Calculated properties

InAuTe2 (space group P1, no. 1) (-1.6% equibiaxial strain in (001)) was studied in r2SCAN meta-GGA (remark: without LO-TO splitting), where its top optical phonon equals 193 cm⁻¹.
Within DFT (PBEsol), LiAuSrSi2 (space group I-4m2, no. 119) is found to have a resistivity times mean free path, ρλ (in the basal plane) of 17.50 10⁻¹⁶ Ω m², a resistivity times mean free path, ρλ (along c) of 13.13 10⁻¹⁶ Ω m², a Poisson's ratio (Hill average) of 0.225, a longitudinal speed of sound in a polycrystal of 4.779 km/s, a transverse speed of sound in a polycrystal of 2.846 km/s and an elastic Debye temperature of 352.4 K.
LaCsS2 (space group R-3m, no. 166) was studied in HSE06 hybrid DFT, where its calculated smallest direct gap equals 3.558 eV.
Within r2SCAN meta-GGA, NbCsS3 (space group Amm2, no. 38) (remark: doubtful: it relaxed to a cell whose proportions differ from the given one's by over 8%) is found to have a volume of 30.3 Å³ per atom.
Within PET-OMat-S (machine-learned potential), Cr2V4N3 (space group C2, no. 5) (constrained to the Nb2V4N3 lattice) is found to have a lowest optical phonon at the zone centre (negative if imaginary) of 131.9 cm⁻¹.
Within mBEEF, GaMnIr2 (space group P4/mmm, no. 123) is found to have a volume of 13.5 Å³ per atom.
Within DFT-LDA, Mo5Ta (space group P-3m1, no. 164) is found to have a density of states within about 0.2 eV of the Fermi level of 0.543 states/eV per atom.
Within r2SCAN meta-GGA, SnZnZr (space group P63/mmc, no. 194) is found to have a density of 7.762 g/cm³, a mean distance to the nearest neighbour of 2.796 Å, a lattice constant a of 4.578 Å, a lattice constant c of 6.489 Å and a mean distance from the Zn site to its 7 nearest neighbours of 2.905 Å.
AlLuIn2Se4S2 (space group P1, no. 1) was studied in MACE-MPA-0+D3(BJ) (machine-learned potential), where its energy of formation equals -0.97 eV per atom.
Within PET-OMAD-S (machine-learned potential), Hf3NbN4 (space group I4/mmm) is found to have a lowest optical phonon at the zone centre (negative if imaginary) of -44.75 cm⁻¹.
Within DFT (PBEsol), Sc3As2S (space group P-3m1, no. 164) (+3.6% equibiaxial strain in (0001)) (remark: without LO-TO splitting) is found to have a top optical phonon of 279 cm⁻¹.
Cu2AuLa (space group R3m, no. 160) was studied in HSE06 hybrid DFT, where its volume equals 20.7 Å³ per atom.
MgB2GeN4 (space group I-42m, no. 121) (+2.4% [100] uniaxial strain, lateral dimensions fixed) was studied in G0W0+BSE, where its refractive index at 589 nm with excitons equals 2.292.
inverse perovskite InTi3N (-2% equibiaxial strain in (001)) was studied in DFT-LDA, where its mean in-plane stress, positive in tension equals -3.901 GPa.
Within PBE0, NbS2Cl2 (space group C2/m, no. 12) is found to have a calculated band gap of 3.15 eV. In experiments on NbS2Cl2 (C2/m), the band gap is 1.89 eV (single crystal, 298 K, indirect, optical absorption).
Cr3VB2 (space group Fmm2, no. 42) (+1.6% axial strain in the [001] direction) was studied in HISS, where its volume equals 9.3 Å³ per atom.
Within PET-OMat-S (machine-learned potential), NbSb4 (space group C2/c, no. 15) is found to have a shear modulus (Hill average) of 22.04 GPa, a Young's modulus (Hill average) of 58.11 GPa, a Poisson's ratio (Hill average) of 0.318, a longitudinal speed of sound in a polycrystal of 3.503 km/s, a transverse speed of sound in a polycrystal of 1.809 km/s and an elastic Debye temperature of 197.2 K.
InBN2 (space group P-4m2, no. 115) (-1.5% axial strain in the [001] direction) was studied in MS2, where its calculated smallest direct gap equals 0.967 eV.
Within r2SCAN meta-GGA, AlSnRbF6 (space group P1, no. 1) (remark: doubtful: this method may have relaxed the cell to another structure than the given one) is found to have a lowest optical phonon at the zone centre (negative if imaginary) of 26.51 cm⁻¹ and a mean electronic relative permittivity of 2.372.
ordered Mg0.5Hg0.5Te (space group P-4m2, no. 115) was studied in r2SCAN meta-GGA (remark: without LO-TO splitting), where its top optical phonon equals 250 cm⁻¹.
Within HSE12s, CdGe2As2 (space group R-3m, no. 166) is found to have a calculated band gap of 0.00 eV.
ordered HfPtZn0.25Hg0.75 (space group P-1, no. 2) was studied in DFT (PBEsol), where its density of states within about 0.4 eV of the Fermi level equals 0.393 states/eV per atom, its shear modulus (Hill average) equals 50.95 GPa, its Young's modulus (Hill average) equals 138.9 GPa, its highest zone-centre vibration of the computed cell equals 198.9 cm⁻¹, its Poisson's ratio (Hill average) equals 0.363 and its longitudinal speed of sound in a polycrystal equals 3.781 km/s.
Within HSE06 hybrid DFT, PdGe (space group P213) (at 15 GPa) is found to have a lowest optical phonon at the zone centre (negative if imaginary) of 65.90 cm⁻¹.
Within PBE0@PBE, scheelite-type hafnium germanate is found to have a calculated band gap of 6.99 eV.
Within DFT (PBEsol), ordered In0.25Ga0.75P0.5Sb0.5 (space group P3m1, no. 156) (-1.5% equibiaxial strain in (0001)) (remark: without LO-TO splitting) is found to have a top optical phonon of 350 cm⁻¹.
Bi2Ni2LaMg (space group P-3m1, no. 164) was studied in SevenNet-0 (machine-learned potential) (remark: doubtful: it relaxed to a cell whose proportions differ from the given one's by over 8%; without LO-TO splitting), where its top optical phonon equals 262 cm⁻¹.
Within PBEsol0, ordered RbCd0.5Zn0.5Sb (space group P-6m2, no. 187) is found to have a calculated smallest direct gap of 1.301 eV.
Within rigid-ion Morse (force field), MgSrO2 (space group P4/nmm, no. 129) (remark: without LO-TO splitting) is found to have a top optical phonon of 675 cm⁻¹.
PdMnFe6B4 (space group Amm2, no. 38) was studied in HISS, where its density of states within about 0.4 eV of the Fermi level equals 0.233 states/eV per atom, its spin polarisation near the Fermi level equals 2.35 %, its largest spin moment on one atom equals 3.656 μB and its energy of mixing from Fe3MnB2 and Fe3PdB2 in the Fmm2 structure equals -20.12 meV/atom.
ScBiSb2S6 (space group R3m, no. 160) was studied in r2SCAN+D3(BJ)-ATM, where its energy of formation equals -0.81 eV per atom.
barium peroxide (BaO2) (space group Immm, no. 71) was studied in DFT (PBEsol) (remark: without LO-TO splitting), where its top optical phonon equals 883 cm⁻¹. Experiment gives BaO2 (I4/mmm) a highest zone-centre phonon of 843 cm⁻¹ (powder, Raman).
Within DFT (PBEsol), AuAgV10 (space group C2/m, no. 12) is found to have an elastic Debye temperature of 394.4 K.